First-principles data

When the (110) surface of TaO2 (I41/a) (6.8 Å film) is calculated with r2SCAN, the mean nearest-neighbor separation is 1.928 Å, the z_max − z_min of the slab's atomic positions is 6.188 Å and the min. internuclear distance is 1.857 Å. We ran vdW-DF-C09 on Al2CuPd2Y3Mg (Amm2) (remark: doubtful: it includes the strain energy of another functional's geometry) and found that its formation energy per atom is -0.7 eV/atom. We ran r2SCAN+D3(BJ) on Cl substituting for S (next to 1 Ta and 2 V) in Ta2WVS8 (Pmm2) (1 in 16) and found that its D(E) averaged from about 0.4 eV below to about 0.4 eV above EF is 0.348 states/eV per atom, its spin polarization ratio near the Fermi energy is -29.92 %, its total spin magnetic moment of the cell is 3.07 μ_B and its maximum spin magnetic moment on a single atom is 1.153 μ_B. We ran evGW0@PBEsol on neutral Al on the La site (site 2 of 2) in AlScLa2O6 (R3) (30-atom cell) and found that its computed widest band gap in the vicinity of the Fermi level is 6.241 eV and its computed HOMO-LUMO energy gap ΔEHL is 6.241 eV. When a neutral C vacancy in rhodochrosite (MnCO3) (R-3c) (40-atom cell) is calculated with r2SCAN, the average outward displacement of the defect's nearest neighbors is 0.395 Å and the maximum displacement of a host atom from its unrelaxed position is 0.457 Å. We ran HSE06 on a Cr-for-Al substitution in α-AlAgO2 (1 in 16) and found that its computed widest band gap in the vicinity of the Fermi level is 2.675 eV, its computed HOMO-LUMO energy gap ΔEHL is 2.675 eV, its total spin magnetic moment of the cell is 3 μ_B and its maximum spin magnetic moment on a single atom is 2.879 μ_B. Measurements on undoped AlAgO2 (3-layer polytype, R-3m) find a band gap of 3.2 eV (powder, diffuse reflectance). When a Sc-for-Ti substitution in Ru4TiGe3 (I4/mmm) (1 in 4) is calculated with r2SCAN, the substitution energy is 0.0 eV. When the (11-20) surface of hexagonal CsVCl3 (P63/mmc) (10.8 Å film) is calculated with r2SCAN (remark: not the ground state), the maximum spin magnetic moment on a single atom is 2.617 μ_B.